## trigonal LaLuAl2O6 in P-3m1
DFT-PBEsol results
theoretical Eg: 3.24 eV

## corundum-type In2O3 in R-3c, +2% biaxial strain in the (0001) plane
PW91 results
theoretical Eg: 0.99 eV
lab value: unstrained In2O3 (corundum (α), R-3c): optical gap 3.7 eV

## orthorhombic Cs2Pt3S2Se2 in Fmm2, uniaxially strained by +3% along [100], zero transverse strain
HSE06@PBE results
theoretical Eg: 2.43 eV

## tetragonal Zn4GeSi3N8 in P-4, (110) in-plane biaxial strain of -0.8%
DFT-r2SCAN results
theoretical Eg: 3.46 eV

## monoclinic SnSSe in Cc
DFT-HSE06 results
theoretical Eg: 2.00 eV
lab value: SnSSe (alloy, P-3m1): band gap 1.59 eV (nanostructure, diffuse reflectance)

## tetragonal cupric oxide (CuO) in P42/mnm
DFT-HSE06 results
theoretical Eg: 0.00 eV

## tetragonal sodium thiophosphate (Na3PS4) in I-42m
DFT-PBEsol results
theoretical Eg: 2.64 eV
lab value: Na3PS4 (P-421c): band gap 4.05 eV (powder, UV-vis diffuse reflectance)

## tetragonal Li2BiNbSe6 in P4/m
DFT-PBE results
theoretical Eg: 0.00 eV

## wurtzite cadmium selenide in P63mc, (11-20) in-plane biaxial strain of +0.8%
PBE+D3(BJ) results
theoretical Eg: 0.54 eV
lab value: unstrained CdSe (P63mc): band gap 1.7 eV (300 K)

## BaMn2Bi2 in I4/mmm, +1.2% biaxial strain in the (100) plane
DFT (LDA) results
remark: doubtful: the gap is so narrow that the bands may be crossed or inverted
theoretical Eg: 0.07 eV

## trigonal ZrSnS4 in P-3m1
LDA (VWN) results
theoretical Eg: 0.69 eV

## rhombohedral aluminum sulfide (Al2S3) in R-3c, biaxially strained by +3% in the (0001) plane, cell otherwise fixed
HSE06@PBE results
theoretical Eg: 3.29 eV
lab value: unstrained Al2S3 (α, P61): band gap 4.1 eV (300 K)

## trigonal Ga4AsSb3 in P3m1
DFT-PBE results
theoretical Eg: 0.00 eV
lab value: GaAs0.25Sb0.75 (alloy, F-43m): band gap 0.68 eV (polycrystal, 300 K, optical)

## tetragonal PbAl2ZrO6 in P4/mmm
HSE06@PBE results
theoretical Eg: 3.28 eV

## monoclinic HfSi5N8 in Pm
HSE06@PBE results
theoretical Eg: 4.26 eV

## In2GaNSb2 in P3m1
HSEsol results
theoretical Eg: 0.00 eV

## trigonal YAlBN3 in P3m1
r²SCAN0 results
theoretical Eg: 3.68 eV

## monoclinic GST (Ge2Sb2Te5) in Cm, -1.2% [010] uniaxial strain
DFT-PBEsol results
theoretical Eg: 0.00 eV
lab value: unstrained Ge2Sb2Te5 (phase not stated): optical gap 0.5 eV (polycrystal, optical absorption)

## rock-salt SrS in Fm-3m
DFT-PBE results
theoretical Eg: 2.50 eV
lab value: band gap 4.1 eV

## zinc blende indium phosphide in F-43m
PBE+D3(BJ) results
theoretical Eg: 0.60 eV
lab value: band gap 1.35 eV (sphalerite, at Γ)

## GeSi3O8 in C2, +2% biaxial strain in the (100) plane
HSE06@PBE results
theoretical Eg: 6.91 eV

## GeSc2Se4, isolated sheet
rev-vdW-DF2 results
remark: doubtful: the gap is so narrow that the bands may be crossed or inverted
theoretical Eg: 0.08 eV

## hexagonal TaW2MoS8 in P-6m2, (0001) in-plane biaxial strain of +1%
PBE+D3(BJ) results
theoretical Eg: 0.00 eV

## NiWO4 in Cmmm, spins ferromagnetic
rev-vdW-DF2 results
theoretical Eg: 0.00 eV
lab value: NiWO4 (P2/c): optical gap 3.0 eV (from a Tauc plot that assumes an indirect gap, at room temperature, by optical absorption, on a platelet of compacted powder)

## orthorhombic Mg3SeTe2 in Imm2, +1.5% [100] uniaxial strain
HSE06+D3(BJ) results
theoretical Eg: 3.07 eV

## 1T-HfSe2 in P-3m1
LDA (VWN)+SOC results
theoretical Eg: 0.00 eV
lab value: band gap 1.13 eV

## rhombohedral copper antimony ditelluride (CuSbTe2) in R-3m
WC results
theoretical Eg: 0.00 eV

## tetragonal HfZrSi2O8 in I-4, at the lattice parameters of HfZrGe2O8
revPBE results
theoretical Eg: 4.06 eV

## orthorhombic FeGeSi in Fmmm, (001) in-plane biaxial strain of +3%
revPBE results
theoretical Eg: 0.00 eV

## hexagonal magnesium ditelluride (MgTe2) in P63/mmc
PBEsol+D3(BJ) results
theoretical Eg: 0.00 eV

## tetragonal In2GaAlP4 in P-4m2, biaxially strained by +1% in the (001) plane, cell otherwise fixed
GLLB-SC results
theoretical Eg: 2.18 eV
lab value: unstrained Al0.25Ga0.25In0.5P (alloy, F-43m): band gap 2.25 eV (disordered alloy, at direct-indirect crossover composition)

## α-zirconium in P63/mmc, (0001) in-plane biaxial strain of -3.6%
DFT-r2SCAN results
theoretical Eg: 0.00 eV
lab value: unstrained Zr (hexagonal, P63/mmc): band gap 0 eV (a metal, no gap)